formula & space group & theory & result & experiment \\
\hline
tetragonal RuNi$_2$Hf$_3$ & P4/mmm & r2SCAN & bulk modulus K 175 GPa & - \\
HgCd2AuO4 & C2/m & r2SCAN & electronic density of states N(E$_F$) with SO coupling 0.30 per eV per atom & - \\
trigonal Au$_6$TlCs$_3$S$_5$ & P31m & r2SCAN+rVV10 & bulk modulus K 16 GPa & - \\
AcBeH5 & R-3c & r2SCAN & ab-plane hole mass 0.64 m0; c-axis hole effective mass 0.77 m0 & - \\
orthorhombic Sr$_4$As$_3$ & Pbam & r2SCAN+rVV10 shifted to the HSE06 gap & refractive index n$_a$ at 589 nm 3.29; refractive index along the b axis at 589 nm 3.31; refractive index along the c axis at 589 nm 3.34 & - \\
monoclinic RhTaSi & P2$_1$/m & r2SCAN & NN Rh–Si separation 2.36 angstrom; NN Ta–Si separation 2.64 angstrom & - \\
Ca2YPd2 & P4/mbm & r2SCAN & Fermi-level density of states 0.64 per eV per atom & - \\
orthorhombic Gd$_2$O$_5$C & Cmcm & r2SCAN shifted to the HSE06 gap & long-wavelength limit of the optical refractive index n$_∞$ 1.87; electronic dielectric constant 3.50; refractive index at a wavelength of 589 nm 1.89; double refraction at long wavelengths 0.088; double refraction for 589 nm light 0.093; Abbe number 51 & - \\
cubic Ga$_4$Mn$_3$CaO$_{12}$ & Im$\bar{3}$ & r2SCAN+U & theoretical band gap 0.00 eV & - \\
AgSnTeSe4 & Imma & r2SCAN+rVV10 & mean atomic volume 26.8 Å^3/atom & - \\
tetragonal Ga$_{12}$AuLa$_2$ & P4/nbm & r2SCAN & electronic density of states N(E$_F$) with SO coupling 0.28 per eV per atom & - \\
tetragonal TiNpNa$_2$O$_6$ & P4mm & r2SCAN & energy above hull (E$_{hull}$) 69 meV per atom; cohesive energy 5.63 eV per atom; density ρ 5.38 g/cm3; DFT+SOC formation energy -2.839 eV per atom & - \\
chondrodite Mg$_5$Si$_2$O$_8$F$_2$ & - & r2SCAN & valence-band separation E$_{v1}$ − E$_{v2}$ 0.13 eV & - \\
MnFeB3 & Cmcm & r2SCAN & Fermi-level density of states 0.25 per eV per atom & - \\
orthorhombic EuK$_4$Si$_3$O$_9$ & Ama2 & r2SCAN & site-resolved magnetic moment (Eu) 6.71 Bohr magnetons & - \\
monoclinic NpCoSr$_2$O$_6$ & P2$_1$/c & r2SCAN+U shifted to the HSE06 gap & long-wavelength limit of the optical refractive index n$_∞$ 2.17; electronic dielectric constant 4.71; refractive index at a wavelength of 589 nm 2.27; double refraction at long wavelengths 0.008; double refraction for 589 nm light 0.008; Abbe number 15 & - \\
orthorhombic AlGa$_2$Ir & Cmcm & r2SCAN & ratio of absorption cross-section to particle volume for a small sphere suspended in water at wavelengths of 400 to 700 nm 13 μm²/μm³; ratio of absorption cross-section to particle volume for a small sphere suspended in water at wavelengths of 700 to 1350 nm 6.5 μm²/μm³ & - \\
tetragonal RuNi$_2$Ta & I4/mmm & r2SCAN & ε$_2$ at 0.5 eV excluding the intraband (Drude) term 52; ε$_2$ at 0.75 eV excluding the intraband (Drude) term 36; ε$_2$ at 1 eV excluding the intraband (Drude) term 36; ε$_2$ at 1.25 eV excluding the intraband (Drude) term 45; ε$_2$ at 1.5 eV excluding the intraband (Drude) term 42; ε$_2$ at 2 eV excluding the intraband (Drude) term 29 & - \\
orthorhombic MnZr$_4$N$_2$ & Cmcm & r2SCAN & Fermi-level density of states 0.43 per eV per atom & - \\
monoclinic LaCaF$_5$ & C2/c & r2SCAN & valence-band separation E$_{v1}$ − E$_{v2}$ 0.00 eV & - \\
monoclinic CaYO$_4$ & Cm & r2SCAN & V$_{zz}$ at the Ca nucleus 2.89 ×10²¹ V/m²; asymmetry parameter of the electric field gradient at Ca 0.40; magnitude of C$_Q$(Ca) 2.85 MHz; frequency of the uppermost Ca NQR line 0.601 MHz; V$_{zz}$ at the Y nucleus -3.75 ×10²¹ V/m²; asymmetry parameter of the electric field gradient at Y 0.29 & - \\
CaMg2Ag & Cmcm & r2SCAN & reflectivity for light of wavelength 450 nm 77 %; reflectivity for light of wavelength 550 nm 67 %; reflectivity for light of wavelength 633 nm 68 %; reflectivity for light of wavelength 650 nm 70 % & - \\
trigonal DySrCsBr$_6$ & P$\bar{3}$1c & r2SCAN+rVV10 & mean atomic volume 41.4 Å^3/atom & - \\
triclinic NiCr$_2$Ti$_3$P$_6$O$_{24}$ & P1 & r2SCAN+U & 11 component of the elastic stiffness tensor in Voigt notation 197 GPa; 12 component of the elastic stiffness tensor in Voigt notation 108 GPa; 13 component of the elastic stiffness tensor in Voigt notation 87.8 GPa; 22 component of the elastic stiffness tensor in Voigt notation 203 GPa; 23 component of the elastic stiffness tensor in Voigt notation 91.7 GPa; 33 component of the elastic stiffness tensor in Voigt notation 194 GPa & - \\
monoclinic Cs$_2$B$_2$S$_7$ & C2/c & r2SCAN+rVV10 & formation energy -0.80 eV per atom & - \\
monoclinic BiAcRb$_2$Se$_4$ & P2/m & r2SCAN + spin-orbit coupling & r2SCAN band gap with spin-orbit coupling 1.61 eV & - \\
tetragonal Nb$_2$TaO$_6$ & P4$_2$/mnm & r2SCAN & average Bader volume per Ta atom 9.1 Å3; average Bader volume per Nb atom 10.7 Å3; average Bader volume per O atom 12.7 Å3 & - \\
Tl4Bi2S5 & Pnma & r2SCAN+rVV10 & mean atomic volume 27.2 Å^3/atom & volume 27.10 Å³/atom (diffraction) \\
orthorhombic Al$_{10}$Ir$_2$Y & Cmcm & r2SCAN & Y 4d partial density of states at the Fermi level per eV per Y atom 0.68; Ir 5d partial density of states at the Fermi level per eV per Ir atom 0.23; Al 3p partial density of states at the Fermi level per eV per Al atom 0.18 & - \\
CsCr3Se3 & P63/m & r2SCAN & NN Cr–Se separation 2.54 angstrom; NN Cs–Se separation 3.74 angstrom & - \\
Na3Np2NbN6 & P-1 & r2SCAN & total magnetic moment per atom 0.00 μB per atom & - \\
monoclinic C$_{18}$H$_6$Br$_2$N$_2$O$_2$ & P2$_1$/c & r2SCAN+rVV10 shifted to the HSE06 gap & theoretical absorption onset energy minus bandgap 0.04 eV; direct-transition absorption onset at α = 10 × 10⁴ cm⁻¹ 2.99 eV; α at 589 nm (direct transitions only) 1.5 per μm; ideal solar cell efficiency for a 0.5 μm thick absorber with direct absorption only 15.3 % & - \\